{"formula": "Ge₃C", "sg": "R3m", "xc": "PET-OMAD-S (machine-learned potential)", "bulk modulus [GPa]": 95}
{"formula": "Nb₂PtAl₃", "sg": "Cmmm", "case": "under biaxial strain of +2% in the (001) plane, other dimensions fixed", "xc": "DFT-HSE06", "computed energy band gap [eV]": 0.00}
{"formula": "Zr₃Ti₃Te₄", "sg": "Amm2", "xc": "rVV10", "electronic DOS in a window of about ±0.4 eV centered on the Fermi energy [states/eV per atom]": 0.842, "Hill shear modulus [GPa]": 30.25, "isotropic Young's modulus in the Voigt–Reuss–Hill (VRH) scheme [GPa]": 74.97, "Γ-point frequency of the computational cell's topmost phonon branch [cm-1]": 233.9, "ΔE_mix vs. I4/mmm Zr₃Te₂ and I4/mmm Ti₃Te₂ [meV atom⁻¹]": 33.87, "Poisson's ratio (Hill)": 0.239}
{"formula": "Sc4GeO8", "sg": "C2/m", "xc": "DFT-PBEsol", "volume per atom [Å³/atom]": 11.8}
{"formula": "ZnC₄H₄SeS₃", "sg": "P1", "case": "P = 2 GPa", "xc": "DFT-PBEsol", "volume per atom [Å³/atom]": 15.2}
{"formula": "AcZn₂PN₄", "sg": "I4̄2m", "case": "(100) biaxial strain, ε = +1.5%", "xc": "DFT-HSE06", "computed minimum direct band gap [eV]": 2.993}
{"formula": "GaAl₂B₂N₅", "sg": "Cm", "case": "applied [001]–[010] shear of +1.8%", "xc": "DFT-r2SCAN", "remark": "without LO-TO splitting", "top zone-centre optical mode [cm-1]": 1009}
{"formula": "TaNi₅", "sg": "P6̄2m", "case": "-3% uniaxial deformation along [0001]", "xc": "DFT-r2SCAN", "wavenumber of the lowest-lying optical phonon at the Brillouin zone centre (negative if imaginary) [cm-1]": 148.4}
{"formula": "MgZn₂O₃", "sg": "I4/mmm", "case": "P = 6 GPa", "xc": "DFT-PBEsol", "wavenumber of the lowest-lying optical phonon at the Brillouin zone centre (negative if imaginary) [cm-1]": 127.1, "direction-averaged lattice contribution to the thermal conductivity at 300 K [W/(m K)]": 17.50, "phonon thermal conductivity perpendicular to the c-axis at 300 K [W/(m K)]": 19.07, "isotopically pure lattice thermal conductivity κ_pure at 300 K, averaged over x, y and z [W/(m K)]": 17.84}
{"formula": "sodium manganese trichloride (NaMnCl₃)", "sg": "R3̄", "xc": "SCAN", "remark": "doubtful: it includes the strain energy of another functional's geometry", "formation energy per atom [eV per atom]": -1.79, "measured": "formation enthalpy = -214.5 kcal/mol (298 K, solution calorimetry)"}
{"formula": "Ba₂Sr₂Cu", "sg": "P4/mmm", "xc": "rMS-RPBEl", "volume per atom [Å³/atom]": 52.7}
{"formula": "SiGeO₄", "sg": "I4̄", "xc": "RPA@r²SCAN", "ΔE_mix vs. I4̄2d SiO₂ and I4̄2d GeO₂ [meV atom⁻¹]": 21.01}
{"formula": "CuIn₂SnBi", "sg": "P3m1", "case": "at the lattice parameters of AuIn₂SnBi", "xc": "HISS", "wavenumber of the lowest-lying optical phonon at the Brillouin zone centre (negative if imaginary) [cm-1]": 26.00}
{"formula": "CdAl4N4Te", "sg": "R3m", "xc": "DFT-r2SCAN", "formation energy per atom [eV per atom]": -1.12}
{"formula": "CaNiPN", "sg": "P4/nmm", "xc": "HSE03", "volume per atom [Å³/atom]": 13.4}
{"formula": "Cd₂Hg₄STe₅", "sg": "P3m1", "case": "+0.5% uniaxial deformation along [11̄00]", "xc": "DFT-PBEsol", "volume per atom [Å³/atom]": 32.8}
{"formula": "Ca₃Ag₂", "sg": "Immm", "xc": "PET-OMAD-S (machine-learned potential)", "Hill shear modulus [GPa]": 12.63, "isotropic Young's modulus in the Voigt–Reuss–Hill (VRH) scheme [GPa]": 33.41, "Poisson's ratio (Hill)": 0.323, "aggregate compressional wave velocity V_P [km/s]": 3.481, "polycrystalline shear wave velocity [km/s]": 1.780, "elastic Debye temperature θ_D [K]": 195.5}
{"formula": "LaAgSi", "sg": "I4₁md", "case": "(001) biaxial strain, ε = +1.2%", "xc": "DFT-HSE06", "electronic DOS in a window of about ±0.2 eV centered on the Fermi energy [states/eV per atom]": 0.547, "strain-induced change in total energy [meV atom⁻¹]": 3.076, "mean in-plane stress σ_∥ (positive = tensile) [GPa]": 1.622}
{"formula": "RbNa₂P", "sg": "Fm3̄m", "xc": "MACE-MPA-0 (machine-learned potential)", "volume per atom [Å³/atom]": 24.9}
{"formula": "BaSrPtGa", "sg": "R3m", "xc": "DFT-PBEsol", "remark": "doubtful", "phonon resistivity ρ_ph perpendicular to c at T = 300 K [μΩ-cm]": 53.48, "dimensionless electron–phonon coupling λ_el-ph": 0.478}
{"formula": "Ca3N2", "sg": "P-3m1", "case": "+2.4% biaxial strain in the (10-10) plane", "xc": "DFT-r2SCAN", "remark": "without LO-TO splitting", "top zone-centre optical mode [cm-1]": 426}
{"formula": "NaScOsH₆", "sg": "F4̄3m", "xc": "DFT-HSE06", "remark": "without LO-TO splitting", "top zone-centre optical mode [cm-1]": 2054}
{"formula": "CsRbGe₂F₆", "sg": "Pm", "case": "at the lattice parameters of CsKGe₂F₆", "xc": "DFT-HSE06", "remark": "without LO-TO splitting", "top zone-centre optical mode [cm-1]": 565}
{"formula": "Mg₃ZnSi₂O₈", "sg": "P3̄m1", "xc": "rigid-ion Morse (force field)", "volume per atom [Å³/atom]": 10.7}
{"formula": "caesium lead triiodide (CsPbI₃)", "sg": "Cmcm", "xc": "DFT-HSE06", "formation energy per atom [eV per atom]": -1.21, "measured": "CsPbI3 (Pnma): formation enthalpy = -538.9 kJ/mol, or -1.117 eV/atom (solution calorimetry in DMSO)"}
{"formula": "MgNbCuNi", "sg": "F-43m", "xc": "DFT-PBEsol", "remark": "without LO-TO splitting", "top zone-centre optical mode [cm-1]": 314}
{"formula": "MgBeZn2S4", "sg": "R3m", "xc": "r²SCAN+SOC", "computed minimum direct band gap [eV]": 3.304}
{"formula": "NaRa2O6Br", "sg": "Fm-3m", "case": "-1.5% biaxial strain in the (001) plane, other dimensions held", "xc": "DFT-r2SCAN", "wavenumber of the lowest-lying optical phonon at the Brillouin zone centre (negative if imaginary) [cm-1]": 97.17}
{"formula": "BaSr3Pd", "sg": "Pm-3m", "xc": "DFT-r2SCAN", "bulk modulus [GPa]": 19}
{"formula": "TiP₂O₆F₂", "sg": "P3̄m1", "case": "(0001) biaxial strain, ε = +0.75%", "xc": "HSE06+D3", "wavenumber of the lowest-lying optical phonon at the Brillouin zone centre (negative if imaginary) [cm-1]": 39.28}
{"formula": "Hf₂Mn₃Fe", "sg": "R3̄m", "case": "+2% [0001] uniaxial strain, lateral dimensions fixed", "xc": "DFT-PBEsol", "computed energy band gap [eV]": 0.00}
{"formula": "anti-ThCr2Si2-type La₂BiO₂", "xc": "DFT-r2SCAN", "lattice parameter along the a axis [Å]": 4.078, "cell length c [Å]": 14.25, "crystal density [g cm⁻³]": 7.273, "mean nearest-neighbour distance [Å]": 2.642, "min. O–1NN distance [Å]": 2.373, "largest O–ligand distance in the first coordination shell [Å]": 2.373, "measured": "a = 4.084 Å (powder)"}